vacancy-ordered double perovskite K2PdCl6 (Fm-3m): theory against experiment

Formation energy
- calculated, HSEsol: -1.287 eV/atom
- calculated, r2SCAN+rVV10: -1.465 eV/atom
- calculated, vdW-DF-cx: -1.347 eV/atom
- calculated, HSE06+D3: -1.366 eV/atom
- calculated, DFT-r2SCAN: -1.398 eV/atom
- expt.: -277 kcal/mol, or -1.33 eV/atom (formation enthalpy)

Volume
- calculated, HSE06+D3: 24.5 Å³/atom
- calculated, vdW-DF-cx: 25.29 Å³/atom
- calculated, DFT-r2SCAN: 25.82 Å³/atom
- calculated, r2SCAN+rVV10: 24.72 Å³/atom
- calculated, HSEsol: 25.27 Å³/atom
- expt.: 24.86 Å³/atom (diffraction)